Calculated properties

With r²SCAN, we obtain for NiPd3Cu4 in Im-3m a volume of 12.8 Å³ per atom.

With r²SCAN, we obtain for Co3CdN in Pm-3m a volume of 11.2 Å³ per atom. When it is measured, the volume is 11.34 Å³/atom (diffraction).

With r²SCAN+U, we obtain for LiCrVO4F in P-1 a volume of 11.6 Å³ per atom.

Calculations on Te3O8 in C2 with r²SCAN yield a volume of 13.7 Å³ per atom.

With r²SCAN+U, we obtain for Cs2NiO3 in C2/m a volume of 21.9 Å³ per atom.

With r²SCAN+rVV10, we obtain for Sr2LaTaO6 in P21/c a volume of 14.9 Å³ per atom.

With r²SCAN+rVV10, we obtain for Fe2OBr in P4/mmm a volume of 15.8 Å³ per atom.

With r²SCAN, we obtain for Fe3VO6 in Pna21 a volume of 10.5 Å³ per atom.